Simulation summary

## MoSSe (Pm), isolated sheet, 1-layer slab
HSE06@PBE results
remark: doubtful
ionisation energy: 6.13 eV

## MnRuP2 (manganese ruthenium phosphide) (P2_1/m), (0 0 1) facet, thickness t = 18.0 Å
PET-OMat-S (machine-learned potential) results
surface energy σ: 1.90 J/m²

## BiSbSe3 (R3m), isolated sheet, 1-layer slab
PBE+D3(BJ) results
energy of cleavage: 0.41 J/m²

## arsenic (Cmce), isolated sheet, 3-layer
DFT (LDA) results
calculated band gap E_g: 0.17 eV
measured: bulk As (Cmce): band gap = 0.29 eV (quoted from a scanning tunnelling study)

## HfZrCN (11-20) (R3m), thickness t = 6.5 Å
DFT-PBEsol results
work function φ: 3.42 eV

## In2AlNP2 (P3m1)
DFT-r2SCAN results
E_form: -0.29 eV atom⁻¹

## cesium hexaiodostannate double perovskite (1 1 1), thickness t = 6.7 Å
DFT-r2SCAN results
ionisation energy: 5.98 eV
measured: Cs2SnI6 (Fm-3m): ionisation energy = 5.92 eV (approximate value, X-ray photoelectron spectroscopy)

## PbSiGe2 (R3m), Ga_Pb center, Ga doping level: 14.3%
DFT-PBE results
density of states within about 0.4 eV of the Fermi energy: 0.167 states/eV per atom